Calculated properties

crystal & space group & system & theory & remark & result & measured \\
\hline
anti-CdI2-type tantalum hemicarbide & - & - & r2SCAN+SOC & - & electronic DOS in a window of about ±0.2 eV centered on the Fermi energy 0.201 states/eV per atom & - \\
K2GeH6 & P-3m1 & - & DD-RSH-CAM & - & computed band gap 2.93 eV & - \\
triclinic Ta$_{5}$Nb$_{3}$AlGaGe$_{2}$ & No. 1 & - & PET-MAD-S 1.6 (machine-learned potential) & - & cell volume per atom 16.8 Å3/atom & - \\
half-Heusler LiAlSn & - & - & r²SCAN & - & conduction-band effective mass 0.28 m_e & - \\
WNi3 & I4/mmm & - & SevenNet-l3i5 (machine-learned potential) & - & cell volume per atom 12.0 Å3/atom & - \\
orthorhombic TaPd$_{5}$ & No. 65 & - & PBEsol+DMFT & - & computed band gap 0.00 eV & - \\
cubic RhCuAs & No. 216 & - & PET-OMat-S (machine-learned potential) & - & cell volume per atom 15.6 Å3/atom & - \\
monoclinic Cu$_{2}$HgGeSSe$_{3}$ & No. 8 & - & PET-MAD-S 1.6 (machine-learned potential) & - & cell volume per atom 22.4 Å3/atom & - \\
Sr2ZrTiO6 & C2/m & -0.8% biaxial strain in the (001) plane & r²SCAN & - & min. optical phonon freq. at Γ (imag. as negative) 66.72 cm⁻¹; average ε$_{∞}$ 4.837; direction-averaged n(0) 2.199 & - \\
orthorhombic Sc$_{2}$NiSb & No. 38 & - & AM05 & - & computed band gap 0.00 eV & - \\
rhombohedral PdNiBr$_{6}$ & No. 148 & - & HSE & not the ground state & net magnetization 0.25 Bohr magnetons per atom & - \\
HgI & I4/mmm & - & rVV10 & without LO-TO splitting & highest Γ-point phonon frequency 192 cm⁻¹ & highest zone-centre phonon 194 cm⁻¹ (Raman and infrared spectroscopy) \\
N2O & Pnma & at 4 GPa & HSE06+D3 & - & computed band gap 7.35 eV & - \\
rhombohedral AlSiS & No. 166 & - & PBEsol on HSE06 bands with spin–orbit coupling & - & μ$_{n}$ (directional avg., T = 300 K) 61.54 cm²/(V s); mobility of electrons within the basal plane at T = 300 K 68.05 cm²/(V s); average electron mobility in the strained plane at 300 K 68.05 cm²/(V s); μ$_{h}$ (300 K, directional average) 96.22 cm²/(V s); μ$_{h}$ (⊥ c, 300 K) 144.3 cm²/(V s); c-axis hole mobility at 300 K 0.000 cm²/(V s) & - \\
orthorhombic InAlPAs & No. 25 & keeping the InGaPAs lattice & r²SCAN & - & computed direct gap E$_{g}$,dir 1.561 eV & - \\
trigonal Sc$_{5}$FeTe$_{6}$ & No. 162 & - & HSE & - & enthalpy of formation -1.18 eV atom⁻¹ & - \\
cubic NaAg$_{3}$TiSe$_{4}$ & No. 215 & - & LDA & - & computed direct gap E$_{g}$,dir 1.676 eV & - \\
orthorhombic Nb$_{11}$Ru & No. 71 & - & r²SCAN & - & computed band gap 0.00 eV & - \\
4H-silicon carbide & - & initial space group P63mc & RPA@r2SCAN & - & enthalpy of formation -0.34 eV atom⁻¹ & formation enthalpy -66.6 kJ/mol (4H) \\
rhombohedral LiMgH$_{3}$ & No. 161 & strained +2.25% in shear between [11$\bar{2}$0] and [1$\bar{1}$00] & r²SCAN & - & computed band gap 4.64 eV & - \\
tetragonal Li$_{2}$CdSnS$_{4}$ & No. 121 & (001) biaxial strain, ε = -1.5% & PBEsol+D3(BJ) & - & energy relative to the unstrained structure 1.701 meV atom⁻¹; mean in-plane normal stress in the tension-positive convention -0.833 GPa & - \\
tetragonal BaLaNiO$_{4}$ & No. 107 & - & GGA-PBEsol & - & electronic DOS in a window of about ±0.2 eV centered on the Fermi energy 0.168 states/eV per atom; G$_{VRH}$ 63.69 GPa; isotropic Young's modulus in the Voigt–Reuss–Hill (VRH) scheme 166.8 GPa; C11 234.7 GPa; C12 97.51 GPa; C13 100.2 GPa & - \\
TiNbP2 & P-3m1 & on the lattice of TiWP2 & SOGGA & - & electronic DOS in a window of about ±0.2 eV centered on the Fermi energy 0.620 states/eV per atom; ⟨v$_{F}$⟩ 3.625 10⁵ m/s & - \\
cubic Pd$_{7}$Ni & No. 225 & - & optB86b-vdW+SOC & - & net magnetization 0.33 Bohr magnetons per atom & - \\
tetragonal Sr$_{2}$CaSnO & No. 123 & - & B1WC & - & cell volume per atom 25.0 Å3/atom & - \\
SrLaNi2N2 & P-4m2 & - & vdW-DF-cx & - & computed band gap 0.00 eV & - \\
hexagonal CeCuGe & No. 194 & (0001) biaxial strain, ε = +1.6% & PET-OMat-S (machine-learned potential) & without LO-TO splitting & highest Γ-point phonon frequency 210 cm⁻¹ & - \\
rhombohedral CaPbSe$_{2}$ & No. 166 & - & GGA-PBEsol & doubtful & ε$_{s}$ 26.2 & - \\
rhombohedral Pb$_{2}$Cd$_{2}$S$_{3}$Se & No. 166 & - & AK13 & - & reciprocal of the direction-averaged inverse hole effective mass 0.544 m_e & - \\
tetragonal Sc$_{2}$AuIn & No. 123 & pressurized to 1 GPa & r2SCAN-L & doubtful & ⟨v$_{F}$⟩ 3.372 10⁵ m/s & - \\
calcite-type cadmium carbonate & - & pressurized to 1.5 GPa & HSE & - & computed band gap 4.54 eV & - \\
WC-type molybdenum phosphide & - & strained +2.25% in shear between [11$\bar{2}$0] and [1$\bar{1}$00] & HSE & - & computed band gap 0.00 eV & unstrained MoP (P-6m2): band gap 0 eV (a metal, no gap) \\